Computed values

Crystal  Symmetry  System  Functional  Remark  Result  experiment
α-alane (aluminum trihydride)  -  at p = 20 GPa  PBE  -  electron effective mass 0.33 m_0  -
Ir-Cu-Al compound IrCuAl2  P4/mmm, #123  -  PBEsol  -  (ρλ)_ab 16.91 10⁻¹⁶ Ω m²; ρ × λ parallel to the c axis 8.506 10⁻¹⁶ Ω m²; isotropic Poisson ratio (VRH) 0.303; longitudinal sound velocity vl (polycrystalline) 5.436 km/s; isotropic aggregate VS 2.890 km/s; Debye temperature (elastic) 407.6 K  -
KBrO3  R3m  -  PBEsol  without LO-TO splitting  top zone-centre optical mode 770 cm⁻¹  -
AlB2-type tantalum diboride  P6/mmm, #191  -  PBE  -  Debye temperature (elastic) 642.8 K  Debye temperature = 452 K (calorimetric, low temperature, acoustic modes only convention, low-temperature heat capacity)
rubidium platinum carbide Rb2PtC2  P-3m1, #164  -  r2SCAN  -  ΔHf -0.2 eV per atom  -
ordered InSb0.5P0.5  P-4m2, #115  -  PET-OMAD-S (machine-learned potential)  -  Hill shear modulus 23.16 GPa; VRH Young's modulus 60.37 GPa; largest normal-mode wavenumber at the simulation cell's Brillouin-zone center 285.7 cm⁻¹; enthalpy of mixing ΔH_mix from the F-43m end members InP and InSb 42.96 meV atom⁻¹; isotropic Poisson ratio (VRH) 0.303; longitudinal sound velocity vl (polycrystalline) 3.917 km/s  -
bcc elemental sodium  -  -  EAM (force field)  -  cell volume per atom 39 Å³ per atom  volume = 37.71 Å³/atom (5 K, diffraction)
molybdenum  Im-3m, #229  under biaxial strain of -1.6% in the (001) plane  PW91  -  cell volume per atom 16 Å³ per atom  unstrained Mo (Im-3m): volume = 15.57 Å³/atom (diffraction)
Heusler AlRu2Ti  Fm-3m, #225  using the WRu2Al cell parameters  LDA  doubtful: the average over energy may be far from the value at the Fermi level itself, and can even change the other way  N(E) within ~0.2 eV of EF 0.910 states/eV per atom  -
Nb-Mo compound NbMo3  Cmmm, #65  -  PBEsol  -  isotropic aggregate VS 3.325 km/s; Debye temperature (elastic) 441.1 K  -
marcasite-type ruthenium diarsenide  -  under biaxial strain of +2% in the (001) plane  PBEsol  -  cell volume per atom 17 Å³ per atom  unstrained RuAs2 (Pnnm): volume = 16.61 Å³/atom (diffraction)
Li-Al compound Li3Al2  R-3m, #166  -  PET-OMAD-S (machine-learned potential)  -  cell volume per atom 16 Å³ per atom  -